Simulation summary

Cr2MoRu (R-3m) by DFT-r2SCAN => calculated band gap 0.0 eV
Mg3GeSe4 (I-42m) by DFT (LDA) => volume 27 Å³/atom
Hf3In (Fmmm) by DFT-r2SCAN => volume 22 Å³/atom
YScIn2N4 (R3m) by DFT (LDA) (remark: doubtful: it includes the strain energy of another functional's geometry) => formation energy -1.3 eV/atom
CaAgI5Br (P1) by DFT-HSE06 (remark: without LO-TO splitting) => highest zone-center phonon 194 cm-1
Cu2CdGeS2Se2 (Fmm2), -3.6% biaxial (001) strain at constant perpendicular cell length by DFT-r2SCAN => mean in-plane stress, positive in tension -6.723 GPa
NbAs (niobium arsenide) (I4_1md) by PET-MAD-S 1.6 (machine-learned potential) => volume 18 Å³/atom [measured: volume 17.39 Å³/atom (diffraction)]
Lu2Hf2O7 (lutetium hafnate) (C2/m) by MACE-MPA-0 (machine-learned potential) (remark: without LO-TO splitting) => highest zone-center phonon 831 cm-1
HfZrVN2 (R3m) by r2SCAN+SOC => density of states within about 0.2 eV of the Fermi level 0.451 states/eV per atom
ZrNi6Al (P4/mmm), at 16 GPa by HISS => density of states within about 0.2 eV of the Fermi level 0.357 states/eV per atom
Ta4CoSi (I422) by MACE-MPA-0 (machine-learned potential) => shear modulus (Hill average) 93.15 GPa, Young's modulus (Hill average) 247.8 GPa, elastic constant C11 401.8 GPa, elastic constant C12 212.8 GPa, elastic constant C13 173.1 GPa, elastic constant C33 300.3 GPa
Ca2ZnO3 (P-3m1) by GW (G₀W₀@r2SCAN) => calculated band gap 5.1 eV
Ag2GaInS4 (I-4) by DFT-PBEsol => formation energy -0.5 eV/atom
Hf4PdHg (P4/mmm) by r2SCAN+rVV10 => volume 20 Å³/atom
Ba2SnPbO6 (C2/m) by DFT-PBEsol (remark: doubtful) => hole mass (harmonic mean over directions) 1.608 m_e
Ba2Rh (P-3m1), on the lattice of Ba2Au by DFT-r2SCAN => resistivity at 300 K 75 μΩ cm
CaPt3ZnAl (P2/m) by DFT-PBEsol => volume 17 Å³/atom
Al3P2As (P-4m2) by PET-OMat-S+D3(BJ) (machine-learned potential) => lowest optical phonon at the zone centre (negative if imaginary) 72.43 cm⁻¹, mean lattice thermal conductivity at 300 K 39.74 W/(m K), lattice thermal conductivity across the c axis at 300 K 46.09 W/(m K), lattice thermal conductivity along the c axis at 300 K 27.04 W/(m K), mean lattice thermal conductivity at 300 K with a single isotope of each element 39.74 W/(m K)
Be4Zn4S5Se3 (R3m) by DFT-HSE06 => calculated smallest direct gap 3.260 eV
KNaAsH (P3m1) by HISS (remark: without LO-TO splitting) => highest zone-center phonon 2035 cm-1
PtRh (P4/mmm) by OFR2 => volume 14 Å³/atom
Sc3ZnIn3Si2 (P-62m) by DFT-PBEsol => bulk modulus 86 GPa
Sr2Ca2Sb2S (I4/mmm) by DFT-HSE06 => density 3.821 g/cm³, mean distance to the nearest neighbour 2.921 Å, lattice constant a 5.186 Å, lattice constant c 17.16 Å, mean distance from the Sb site to its 9 nearest neighbours 3.559 Å
PtAg3 (Pm-3m) by DFT-PBEsol => volume 16 Å³/atom